{"formula": "Ta5Ge3B", "sg": "P63/mcm", "xc": "LDA", "formation enthalpy [eV atom⁻¹]": -0.53}
{"formula": "Sr2LaPt", "sg": "P4/nmm", "xc": "r²SCAN", "formation enthalpy [eV atom⁻¹]": -0.64}
{"formula": "hexagonal hafnium tantalum nitride (Hf3TaN2)", "sg": "P6_3/mmc", "xc": "r²SCAN", "formation enthalpy [eV atom⁻¹]": -1.27}
{"formula": "hexagonal zirconium antimonide (Zr5Sb3)", "sg": "P6_3/mcm", "xc": "r²SCAN+rVV10", "formation enthalpy [eV atom⁻¹]": -0.80}
{"formula": "cubic neodymium boride (NdB6)", "sg": "Pm-3m", "experiment": "formation enthalpy = -327 kJ/mol (at 298 K)", "xc": "r²SCAN", "formation enthalpy [eV atom⁻¹]": -0.54}
{"formula": "tetragonal Ca2SiN2", "sg": "P4_2/mbc", "case": "spin polarization neglected", "xc": "r²SCAN", "formation enthalpy [eV atom⁻¹]": -1.19}
{"formula": "hexagonal dysprosium platinum arsenide (DyPtAs)", "sg": "P6_3/mmc", "xc": "r²SCAN", "formation enthalpy [eV atom⁻¹]": -1.39}
{"formula": "monoclinic intermetallic Sc3Zr2", "sg": "C2/m", "xc": "r²SCAN", "formation enthalpy [eV atom⁻¹]": 0.03}
{"formula": "cubic intermetallic Sr2Rh", "sg": "Fm-3m", "xc": "r²SCAN", "formation enthalpy [eV atom⁻¹]": -0.11}
{"formula": "orthorhombic calcium lead oxide (Ca3Pb2O7)", "sg": "Cmc2_1", "xc": "r²SCAN", "formation enthalpy [eV atom⁻¹]": -2.15}
{"formula": "orthorhombic intermetallic YMgCo2Ni2", "sg": "Imm2", "xc": "r²SCAN+rVV10", "formation enthalpy [eV atom⁻¹]": -0.18}
{"formula": "Y5Nb2O12", "sg": "C2/m", "xc": "r²SCAN+rVV10", "formation enthalpy [eV atom⁻¹]": -3.64}
{"formula": "orthorhombic strontium gallium phosphide (SrGaP)", "sg": "Pnma", "xc": "r²SCAN", "formation enthalpy [eV atom⁻¹]": -0.71}
{"formula": "orthorhombic chromium tantalum oxide (CrTaO4)", "sg": "Cmmm", "xc": "r²SCAN+U", "formation enthalpy [eV atom⁻¹]": -2.85}
{"formula": "cubic silver aluminum chromium selenide (AgAlCr4Se8)", "sg": "F-43m", "xc": "r²SCAN", "formation enthalpy [eV atom⁻¹]": -0.82}
{"formula": "monoclinic cobalt tin germanide (Co3Sn5Ge)", "sg": "C2/m", "xc": "r²SCAN", "formation enthalpy [eV atom⁻¹]": 0.09}